First-principles data

crystal; space group; case; theory; remark; ΔEf [eV per atom]; lab value
RuNiAl2; P4/mmm, #123; -; DFT (r2SCAN); doubtful: it includes the strain energy of another functional's geometry; -0.74; -
HgZnS2; Cm, #8; -; MACE-MPA-0+D3(BJ) (machine-learned potential); -; -0.52; -
CdMnTe2; P3m1; -; MACE-MPA-0 (machine-learned potential); not the ground state; -0.32; -
Sc2TaNbO8; Cm, #8; -; MACE-MPA-0+D3(BJ) (machine-learned potential); -; -3.28; -
Pb2LaPO6; Fm-3m, #225; -; DFT (PBEsol); -; -2.05; -
W2MoGe2Si4; Fmm2, #42; -; DFT (PBEsol); -; -0.35; -
2H-MoTe2; -; -; PET-OMat-S (machine-learned potential); doubtful: it includes the strain energy of another functional's geometry; -0.27; MoTe2 (P21/m): formation enthalpy = -84 kJ/mol (powder, 298.15 K, quoted from O'Hare and Hope)
Na4MgTe2Cl2; I4/mmm; -; DFT (PBE); -; -1.19; -
InGa5AsSb5; Cm, #8; -; DFT (PBEsol); doubtful: it includes the strain energy of another functional's geometry; -0.13; -
rhombohedral perovskite LaCoO3; -; -; DFT (r2SCAN); doubtful: it includes the strain energy of another functional's geometry; -2.55; formation enthalpy = -1232 kJ/mol (powder, 298.15 K, acid solution calorimetry)
YTaSe5S; Pm; -; PBE+D3(BJ); -; -0.90; -
GeBi2Te4; R3m, #160; free-standing 2D crystal, 1 layer; rSCAN; doubtful: it includes the strain energy of another functional's geometry; -0.17; -